Calculated properties

Sn2SSe (R-3m, #166), -3% (10-10) biaxial strain, out-of-plane dimension fixed by PBE (remark: without LO-TO splitting) -> highest optical phonon frequency at Γ 191 cm⁻¹
B2 AuZn (Pm-3m), at 8 GPa by PBE -> mean atomic volume 15.2 Å3/atom; vs measured: AuZn (Pm-3m) at ambient pressure: volume 16.23 Å³/atom (diffraction)
Ba3SrO2I4 (Cm, #8), uniaxial ε_[010] = -3.6%, ε⊥ = 0 by HSE06@PBE -> calculated band-gap energy 4.25 eV
rhombohedral BiFeO3, biaxial ε∥ = +3.6%, (0001) plane by WC -> effective mass of electrons 3.14 m₀
CoAuAl3 (P3m1, #156) by LDA -> mean atomic volume 14.7 Å3/atom
VW3S7Se (P3m1, #156) by rev-vdW-DF2 -> crystallographic density Dx 6.941 g/cc, average distance from each atom to its closest neighbor 2.412 angstrom, a 3.185 angstrom, c lattice constant 24.66 angstrom, avg. NN distance at the V site (6 neighbors) 2.358 angstrom
HfTiO4 (Cm, #8) by PBE -> total energy minus that of the C2/m configuration in which 25% of pairs are unlike -8.577 meV/atom
BaSrTiNbO6 (F-43m, #216) by PBE -> mean density of states in a window of roughly ±0.2 eV centred on EF 0.206 states/eV per atom
Zn4S3Se (P3m1, #156) by r2SCANh -> calculated lowest direct bandgap 2.652 eV
W2VSi6 (C2/m, #12) by LDA -> mean density of states in a window of roughly ±0.2 eV centred on EF 0.318 states/eV per atom
La3AlB (Pm-3m, #221) by PBE -> ΔHf -0.03 eV/atom
SiIn (P63mc, #186) by PET-MAD-S 1.6 (machine-learned potential) -> energy per atom referenced to the I-4m2 structure 26.34 meV/atom
ThCr2Si2-type LaCo2P2, antiferromagnetic order between adjacent (001) planes by AM05 -> mean atomic volume 15.3 Å3/atom
Sc2ZnO4 (R3m, #160) by LDA -> hole effective mass mh* harmonically averaged over directions 0.976 m₀
SnGe4Si (P21) by PBE -> calculated band-gap energy 0.00 eV
SbScSe2Te (R3m, #160) by r2SCAN+D3(BJ)-ATM (remark: doubtful: it includes the strain energy of another functional's geometry) -> ΔHf -0.92 eV/atom
Mo3W5N8 (C2/m), +1.2% uniaxial strain along [001] by TPSS -> mean density of states in a window of roughly ±0.4 eV centred on EF 0.443 states/eV per atom, E_strain 3.093 meV/atom, stress along the uniaxial loading direction (positive for tension) 8.628 GPa
WMo7 (P2/m, #10) by PET-OMat-S (machine-learned potential) -> G_Hill 115.0 GPa, Young's modulus (Voigt–Reuss–Hill average) 299.5 GPa
Ga2AlBP4 (Pm, #6), biaxial ε∥ = -3%, (001) plane by PBEsol -> calculated band-gap energy 0.15 eV
Mg2Cd4ZnS7 (R-3m, #166), biaxial ε∥ = +1%, (0001) plane by PBE -> εzz (z normal to the (0001) plane) -0.733 %
Mo3Co8Al (R3m, #160) by PET-OMat-S (machine-learned potential) -> ΔHf -0.02 eV/atom
GaAl4Sb5 (R3m, #160) by r2SCAN+D3(BJ) -> mean atomic volume 28.9 Å3/atom
C15 ZrV2 (Fd-3m) by MACE-MPA-0 (machine-learned potential) -> ΔHf 0.05 eV/atom
Cs2LiInCl6 (P4/mmm), +0.8% biaxial strain in the (001) plane by PBEsol -> a 5.182 angstrom, c lattice constant 10.48 angstrom, crystallographic density Dx 3.543 g/cc, average distance from each atom to its closest neighbor 2.700 angstrom, shortest In–neighbor distance in the first coordination shell 2.398 angstrom, longest In–X distance (X = first-shell neighbor) 2.591 angstrom